{"compound": "C2H8FN4O4P", "space_group": "Cc", "system": "-1% uniaxial strain along [001]", "method": "HSE06+D3", "computed band gap [eV]": 6.69}
{"compound": "C9Fe3O9Te2", "space_group": "P-1, triclinic", "system": "at 1 GPa", "experimental value": "C9Fe3O9Te2 (P-1): a = 6.947 Å (crystal structure determination, on the paper's own axes)", "method": "r2SCAN+rVV10", "a [Å]": 6.638, "b-axis length [Å]": 9.018, "unit-cell parameter c [Å]": 12.66, "mass density [g cm⁻³]": 3.204, "mean NN distance [Å]": 1.343, "shortest Fe nearest-neighbour distance [Å]": 1.729}
{"compound": "Ti5Al", "space_group": "Cmmm, orthorhombic", "method": "PBEsol", "remark": "doubtful: the average over energy may be far from the value at the Fermi level itself, and can even change the other way", "near-Fermi-level density of states (DOS, window half-width ≈ 0.2 eV) [states/eV per atom]": 1.260}
{"compound": "chromium(II) pyrophosphate (Cr2P2O7)", "space_group": "P21/c, monoclinic", "method": "HSE06", "max. atomic spin moment ms [μB]": 3.722}